Computed values

crystal & symmetry & case & experiment & theory & remark & result \\
\hline
C₁₀H₁₀Cl₂N₂Pd & C2/m & - & - & hybrid DFT (HSE06) & doubtful & hole effective mass (harmonic mean over directions) 4.313 m0 \\
Na₂HI & P4/mmm & - & - & DFT (LDA) & - & heat of formation -0.79 eV/atom \\
tin selenide (SnSe₂) & P3̄m1 & in the SnS₂ lattice & unstrained SnSe2 (P-3m1): smallest direct gap = 1.62 eV (optical measurement) & hybrid DFT (HSE06) & - & calculated minimum vertical band gap 1.921 eV \\
BaSrCo4P8 & P4/mmm & +3% biaxial strain in the (001) plane, other dimensions held & - & PBEsol+DMFT & - & largest paramagnetic-state d-shell local moment at long times 0.217 μB; max. instantaneous d moment 1.381 μB; mass enhancement factor 1.323 \\
Fe-Ni-Pd compound Fe₂Ni₅Pd₅ & Pmm2 & Pmm2 ordered phase, 38% dissimilar pairs & - & DFT (PBEsol) & - & average volume per atom 12.4 Å3/atom \\
magnesium lead oxide (Mg₂PbO₄) & C2/m & - & - & mTASK & - & calculated Eg 2.60 eV \\
Cl & Pbca & - & Cl2 (orthorhombic, Cmce): density = 2030 kg/m³, or 2.03 g/cm³ & HSE06+D3 & - & cell parameter a 7.699 angstrom; unit cell dimension b 7.936 angstrom; cell length c 8.563 angstrom; density 1.800 g cm⁻³; average nearest-neighbor distance 1.970 angstrom; min. Cl–1NN distance 1.970 angstrom \\
ordered Si₁.₅Ge₀.₅C₃ & Cm & - & - & DFT (PBEsol) & - & average volume per atom 9.8 Å3/atom \\
bismuth gold fluoride (BiAuF₆) & Fm3̄m & - & - & PBEsol+D3(BJ) & - & density of states N(E) averaged over approximately EF ± 0.2 eV 0.433 states/eV per atom \\
potassium iron oxide (KFeO₃) & Pm3̄m & - & - & DFT (PBEsol) & - & bulk elastic modulus 132 GPa \\
lanthanum tin oxide (La₂SnO) & P4/nmm & - & - & SevenNet-0 (machine-learned potential) & - & average volume per atom 26.6 Å3/atom \\
mercury tin sulfide (HgSnS) & P2₁/m & - & - & DFT (PBEsol) & without LO-TO splitting & highest Γ-point phonon frequency 239 1/cm \\
L12 FePd₃ & - & non-spin-polarized & - & vdW-DF-cx & - & density of states N(E) averaged over approximately EF ± 0.4 eV 2.200 states/eV per atom; E − EFM (reference started ferromagnetic) 1332 meV per Fe atom \\
In4CuO7 & C2/m & at 16 GPa & - & DFT (r2SCAN) & - & average volume per atom 11.0 Å3/atom \\
V₁₂Cr₂SiGe & Fm3̄ & - & - & PET-OMat-S (machine-learned potential) & - & minimum optical phonon frequency ω_min at the Γ point (imaginary modes negative) 158.9 1/cm \\
MgMnTeO6 & P312 & - & - & mTASK & not the ground state & largest local spin magnetic moment μ_spin 3.118 μB \\
Hg2SSe & Pmmn & - & - & DFT (r2SCAN) & doubtful & heat of formation -0.07 eV/atom \\
yttrium nickel aluminum germanide (Y₂NiAl₄Ge₂) & I4/mmm & -3.6% isotropic strain within the (110) plane & - & PET-OMat-S (machine-learned potential) & - & total energy per atom referenced to zero strain 33.33 meV atom⁻¹; direction-averaged in-plane stress σip (positive for tension) -8.592 GPa \\
InAl₂N₂Sb & Cm & - & - & hybrid DFT (HSE06) & - & heat of formation -0.42 eV/atom \\
potassium cadmium chromium bromide (KCdCrBr₆) & P312 & -0.5% isotropic strain within the (0001) plane & - & SCAN & - & magnetic moment per atom 0.33 μ_B/atom \\
Cu3SbTe4 & I-42m & - & - & optB88-vdW & - & density of states N(E) averaged over approximately EF ± 0.2 eV 0.369 states/eV per atom \\
MgRh4CoGa2 & P4/mmm & +1.2% shear strain between [001] and [110] & - & DFT (r2SCAN) & - & calculated Eg 0.00 eV \\
SnCu₂SeS₂ & C2/m & - & - & PET-OMat-S (machine-learned potential) & doubtful: it relaxed to a cell whose proportions differ from the given one's by over 8%; without LO-TO splitting & highest Γ-point phonon frequency 334 1/cm \\
RbLiGeF₆ & P312 & - & - & PBEsol+D3 & without LO-TO splitting & highest Γ-point phonon frequency 586 1/cm \\